Simulation summary

Ti4AuC2As [P-6m2], (11-20) surface, 7.7 Å slab | rMS-RPBEl | WF 3.66 eV
gamma-tungsten trioxide, Ga replacing W (GaW) (site 1 of 2), 1 of 8 replaced | PBEsol | max. atomic spin moment ms 0.621 Bohr magnetons
vacancy-ordered double perovskite cesium tellurium bromide, I replacing Br (IBr), 1 of 24 replaced | DD-r²SCANH | calculated max. energy gap near EF 3.682 eV | calculated energy gap between occupied and unoccupied states 3.682 eV [measured: undoped Cs2TeBr6 (Fm-3m): optical gap = 2.68 eV (powder, UV-visible absorption)]
B11 TiAg [P4/nmm], (101) surface, 13.5 Å film | rMS-RPBEl (remark: doubtful) | DOS within ~0.2 eV of EF 0.699 states/eV per atom
Sr2Pd4GeBi3 [P-4m2] | HSE06 | DOS within ~0.4 eV of EF 0.411 states/eV per atom
Ca4N2Se [Cmcm], Br replacing Se (BrSe), 1 of 4 replaced | PBEsol (remark: doubtful: the moment doesn't fit the electron count, so bands are partly filled on this k-mesh) | total magnetization of the cell 0.772 Bohr magnetons | max. atomic spin moment ms 0.061 Bohr magnetons
BaCu2S2 [Pnma], (001) surface, 10.2 Å slab | PBEsol | CBM depth below vacuum 2.14 eV
PtPd14Cu [Amm2], neutral Pt-on-Pd antisite (site 3 of 7), 48-atom cell | PBEsol | DOS within ~0.4 eV of EF 1.621 states/eV per atom